[GGA-PBEsol] SnMn₃ (space group P4mm, #99): density of states within about 0.4 eV of the Fermi level = 0.908 states/eV per atom, largest spin moment on one atom = 2.717 μB; vs observed: SnMn3 (hexagonal, AB-stacked breathing kagome, P63/mmc): ordered moment = 3 μB (for Mn, neutron diffraction)
[r2SCAN+rVV10] Hf2TiPt9 (space group P-3m1), -2.25% biaxial strain in the (0001) plane: density of states within about 0.4 eV of the Fermi level = 0.394 states/eV per atom, energy relative to the unstrained cell = 27.63 meV/atom, mean in-plane stress, positive in tension = -13.31 GPa
[r²SCAN] CrCaOSe (space group Pmn2₁, #31), in the CaCrOS lattice: density of states within about 0.4 eV of the Fermi level = 0.500 states/eV per atom, largest spin moment on one atom = 2.827 μB
[rev-vdW-DF2] Al₄Pt₄RhIr (space group C2/m, #12): density of states within about 0.4 eV of the Fermi level = 0.239 states/eV per atom
[r2SCAN+rVV10] CdZnIrSr (space group Cm, #8): density of states within about 0.4 eV of the Fermi level = 0.474 states/eV per atom, energy of mixing from SrIrZn2 and SrIrCd2 in the R3m structure = 66.04 meV/atom
[HSE] Al3N2As (space group Cm): density of states within about 0.4 eV of the Fermi level = 0.046 states/eV per atom
[LDA] Ti₂Ba₃S₇ (space group I4/mmm, #139), P = 2 GPa: density of states within about 0.4 eV of the Fermi level = 0.261 states/eV per atom
[r²SCAN] CaMgInZn2 (space group F222): density of states within about 0.4 eV of the Fermi level = 0.448 states/eV per atom, highest zone-centre vibration of the computed cell = 252.6 cm⁻¹, energy of mixing from CaMg2Zn2 and CaIn2Zn2 in the I4/mmm structure = -37.33 meV/atom
[HSE] PbIn₄ (space group C2/m, #12): density of states within about 0.4 eV of the Fermi level = 0.415 states/eV per atom
[r2SCAN+D3(BJ)-ATM+SOC] GaP₂ (space group Pa-3, #205), in the SiP₂ lattice (remark: doubtful): density of states within about 0.4 eV of the Fermi level = 0.387 states/eV per atom
[HSE] Al₃CuPtRu (space group I4/mmm, #139): density of states within about 0.4 eV of the Fermi level = 0.182 states/eV per atom, shear modulus (Hill average) = 102.3 GPa, Young's modulus (Hill average) = 258.2 GPa, highest zone-centre vibration of the computed cell = 397.5 cm⁻¹, Poisson's ratio (Hill average) = 0.262, longitudinal speed of sound in a polycrystal = 5.899 km/s
[AM05] Zn₃RuCu₂Ti₆ (space group Cmmm, #65): density of states within about 0.4 eV of the Fermi level = 0.893 states/eV per atom
[r²SCAN] La₃SbBiAs (space group C2/c, #15), P = 1.5 GPa: density of states within about 0.4 eV of the Fermi level = 0.128 states/eV per atom
[GGA-PBEsol] Sc6BiSbPS3 (space group C2): density of states within about 0.4 eV of the Fermi level = 0.427 states/eV per atom, shear modulus (Hill average) = 51.35 GPa, Young's modulus (Hill average) = 128.7 GPa, highest zone-centre vibration of the computed cell = 323.9 cm⁻¹, energy of mixing from Sc6Bi2PS3 and Sc6Sb2PS3 in the C2/m structure = 0.719 meV/atom, Poisson's ratio (Hill average) = 0.253
[GGA-PBEsol] HfZrCo2Cd (space group C2): density of states within about 0.4 eV of the Fermi level = 0.898 states/eV per atom, highest zone-centre vibration of the computed cell = 259.8 cm⁻¹
[HSE] Ga₄Mn (space group Im-3m, #229), +1% (111) biaxial strain: density of states within about 0.4 eV of the Fermi level = 0.246 states/eV per atom, largest spin moment on one atom = 3.075 μB, energy relative to the unstrained cell = 1.815 meV/atom, mean in-plane stress, positive in tension = 1.585 GPa; vs observed: Ga4Mn (Im-3m): ordered moment = 0.8 μB (for Mn, at 1.5 K, by neutron powder diffraction, on a polycrystal)
[WC] TiSi₄TaC₆ (space group P3m1, #156), under biaxial strain of +2.4% in the (10-10) plane, other dimensions fixed (remark: doubtful: the average over energy may be far from the value at the Fermi level itself, and can even change the other way): density of states within about 0.4 eV of the Fermi level = 0.185 states/eV per atom
[HSE] iron germanide (space group Pm-3m, #221): density of states within about 0.4 eV of the Fermi level = 0.137 states/eV per atom, highest zone-centre vibration of the computed cell = 313.4 cm⁻¹
[r²SCAN] RuNb₅CN₅ (space group P3m1, #156): density of states within about 0.4 eV of the Fermi level = 0.526 states/eV per atom
[r2SCAN+D4] La6SbPSe4 (space group C2/m): density of states within about 0.4 eV of the Fermi level = 0.484 states/eV per atom
[AM05] ordered Hf₀.₅Ti₂.₅WZn₂ (space group I4/mmm, #139): density of states within about 0.4 eV of the Fermi level = 0.869 states/eV per atom
[HSE] Al₂Ag₄Y₅Gd (space group I4/mmm, #139): density of states within about 0.4 eV of the Fermi level = 0.505 states/eV per atom, spin polarisation near the Fermi level = 8.99 %, largest spin moment on one atom = 7.229 μB, energy of mixing from Y3Ag2Al and Gd3Ag2Al in the P4/mmm structure = 1.143 meV/atom
[BLYP] Mo₂MgO₄ (space group Fd-3m, #227), P = 3 GPa: density of states within about 0.4 eV of the Fermi level = 0.526 states/eV per atom
[r²SCAN] Pt9Cd2In (space group P-3m1): density of states within about 0.4 eV of the Fermi level = 0.786 states/eV per atom, highest zone-centre vibration of the computed cell = 185.4 cm⁻¹, energy of mixing from Pt3In and Pt3Cd in the Pm-3m structure = 3.606 meV/atom